According to r²SCAN, Fe7CoAl2Si6 [R-3m, no. 166] has a volume of 10.3 Å³/atom.
According to r2SCAN+rVV10, LaOI [Imm2, no. 44] has a volume of 27.6 Å³/atom. Experiment gives LaOI (P4/nmm) a volume of 26.12 Å³/atom (diffraction).